MACE-MPA-0 (machine-learned potential) gives LiInFe4O8 (F-43m) (remark: not the ground state) a K0 of 132 GPa. LDA gives B2 nickel monoaluminide ((111) plane strained biaxially by -1.6%) a mean density of states in a window of roughly ±0.2 eV centred on EF of 0.384 states/eV per atom, a mean carrier speed at the Fermi energy of 7.697 10⁵ m/s, an energy difference ΔE with respect to the unstrained lattice of 7.830 meV/atom and an average in-plane normal stress (+ tensile, − compressive) of -6.902 GPa. LDA (VWN) gives molybdenum sulfide selenide (MoSeS) (P-3m1) a calculated minimum direct band gap of 0.762 eV. MACE-MPA-0 (machine-learned potential) predicts that WVO4 (P-421m) (remark: doubtful: it relaxed to a cell whose proportions differ from the given one's by over 8%) has a polycrystalline shear modulus in the Voigt-Reuss-Hill approximation of 74.54 GPa, a Young's modulus (Voigt–Reuss–Hill average) of 196.9 GPa, an elastic modulus C11 of 234.0 GPa, an elastic modulus C12 of 164.4 GPa, an elastic modulus C13 of 137.1 GPa and an elastic modulus C33 of 310.7 GPa. optB88-vdW predicts that TaNbO5 (P1) (P1 order with 67% unlike pairs) has an E_f of -3.11 eV atom⁻¹. WC gives AlGaO3 (Pm-3m) a mean atomic volume of 9.7 A^3/atom. MS2 gives AsCeNi (P63/mmc) a mean density of states in a window of roughly ±0.2 eV centred on EF of 1.512 states/eV per atom, a spin polarisation of the electronic states near the Fermi level of 56.88 % and a maximum spin magnetic moment on a single atom of 0.534 μ_B. rev-vdW-DF2 gives ClIn2N (Pmn21) a mean atomic volume of 21.8 A^3/atom. LDA predicts that GeBi4Te7 (P-3m1) (at 1 GPa) has a calculated bandgap of 0.37 eV. When GeBi4Te7 (P-3m1) at ambient pressure is measured, the band gap is 0.21 eV (electrical resistivity). PBE predicts that CaCO3 (Pnma) (-2% uniaxial strain along [001]) has a mean atomic volume of 12.8 A^3/atom. Measurements on unstrained CaCO3 (Pnma) find a volume of 12.52 Å³/atom (diffraction). PBE+D3(BJ) gives Mo2S7SeW2 (Pm) ((001) plane strained biaxially by -1.6%) a hole effective mass mh* harmonically averaged over directions of 0.806 mₑ, an energy difference ΔE with respect to the unstrained lattice of 8.542 meV/atom and an average in-plane normal stress (+ tensile, − compressive) of -4.799 GPa. PBEsol gives GaIn6P7 (R3m) ((0001) plane strained biaxially by -0.8%) a mean atomic volume of 24.4 A^3/atom.